Calculated properties

Q: What does PBEsol give for ordered Hf<sub>0.5</sub>Zr<sub>0.5</sub>O<sub>2</sub> (space group I4<sub>1</sub>/a)?
A: The lattice constant a is 5.054 Å, the lattice constant c is 10.30 Å, the density is 8.421 g/cm³, the mean distance to the nearest neighbour is 2.064 Å and the shortest distance between two atoms is 2.060 Å.

Q: What does LDA give for Li substituting for Mg (site 2 of 2) in MgZn2O3 (space group Cm) (1 in 6)?
A: The lattice constant a is 11.64 Å, the lattice constant b is 3.194 Å, the lattice constant c is 7.563 Å, the mean distance from the doped site to its 4 nearest neighbours is 1.952 Å and the change in volume per atom is -0.919 %.

Q: What does PBE give for LiF (space group I4/mmm) (under +0.5% of biaxial strain in the (001) plane)?
A: The lattice constant a is 2.885 Å and the lattice constant c is 4.051 Å.

Q: What does PBE give for hexagonal WO<sub>3</sub> (space group P6/mmm)?
A: The lattice constant a is 7.459 Å and the lattice constant c is 3.834 Å.
When it is measured, a = 7.298, c = 3.899 Å (powder, diffraction).